Computed values

VCuSn2 in P4/mmm by PBEsol (remark: not the ground state; doubtful) => average volume per atom 17.3 Å3/atom
tetragonal Ta2WFe in P4/mmm, tetragonal, non-spin-polarized by PBEsol => average volume per atom 15.2 Å3/atom
monoclinic RbInI4O12 in C2, monoclinic by PET-OMAD-S (machine-learned potential) => average volume per atom 16.9 Å3/atom
rhombohedral Ga6AlAs6Sb in R3m, rhombohedral, (11-20) in-plane biaxial strain of +3% by PET-OMat-S+D3(BJ) (machine-learned potential) => average volume per atom 24.8 Å3/atom
tetragonal TaAgCu in P4/nmm, tetragonal, -1% strain applied along the [100] axis by PBEsol => average volume per atom 15.3 Å3/atom
rhombohedral Nb3W3Ga2 in R32, rhombohedral, (11-20) in-plane biaxial strain of +1% by PBEsol => average volume per atom 16.1 Å3/atom
monoclinic Cd3Zn3SeTe5 in P2/m, monoclinic, 1.5 GPa by PBEsol => average volume per atom 23.5 Å3/atom
orthorhombic SnPb3Se2Te2 in Cmmm, orthorhombic by r2SCAN => average volume per atom 31.7 Å3/atom
CuZnGaSe3 in Cm, Cm order with 57% unlike pairs by r2SCAN => average volume per atom 22.3 Å3/atom
trigonal ZrW2Se4Te2 in P3m1, trigonal by rVV10 => average volume per atom 24.3 Å3/atom
tetragonal LaSb (lanthanum antimonide) in P4/mmm, tetragonal by PET-OMat-S (machine-learned potential) => average volume per atom 31.2 Å3/atom; vs observed: LaSb (Fm-3m): volume 34.35 Å³/atom (diffraction)
rhombohedral NaCdI3 in R-3, rhombohedral by LDA => average volume per atom 33.6 Å3/atom
monoclinic C5H7N3O3 in P21/c, monoclinic by r²SCAN+D3(BJ) => average volume per atom 9.1 Å3/atom; vs observed: volume 9.51 Å³/atom (120 K, diffraction)
hexagonal CuAl in P-6m2, hexagonal by PET-OMat-S (machine-learned potential) => average volume per atom 15.8 Å3/atom; vs observed: CuAl (C2/m): volume 14.03 Å³/atom (diffraction)
monoclinic Ag4Sn in C2/m, monoclinic by MACE-MPA-0 (machine-learned potential) (remark: doubtful) => average volume per atom 19.1 Å3/atom
Sc2TeS in R3m, +2% biaxial strain in the (10-10) plane by PET-OMat-S (machine-learned potential) => average volume per atom 21.8 Å3/atom
distorted 1T-niobium ditelluride, (010) in-plane biaxial strain of +4.5% by r2SCAN => average volume per atom 29.6 Å3/atom; vs observed: unstrained NbTe2 (C2/m): volume 26.20 Å³/atom (diffraction)
tetragonal NbW4 in I4/m, tetragonal by vdW-DF-cx => average volume per atom 16.0 Å3/atom
tetragonal Sr2Pd3ZnGe4 in P-4m2, tetragonal by PBEsol => average volume per atom 19.4 Å3/atom
tetragonal V5Ru4Ir in P4/mmm, tetragonal by r2SCAN => average volume per atom 13.5 Å3/atom
trigonal Cs2TaBr6 in P-3m1, trigonal by PBEsol => average volume per atom 33.4 Å3/atom
Cs2NiH5 in P4/mmm by HSE06 => average volume per atom 19.2 Å3/atom
bcc strontium, (111) in-plane biaxial strain of -0.75% by r²SCAN+rVV10 => average volume per atom 54.1 Å3/atom; vs observed: unstrained Sr (Fm-3m): volume 56.32 Å³/atom (diffraction)
orthorhombic ordered In0.25Al0.75As0.75Sb0.25 in Amm2, orthorhombic by HSE06 => average volume per atom 25.7 Å3/atom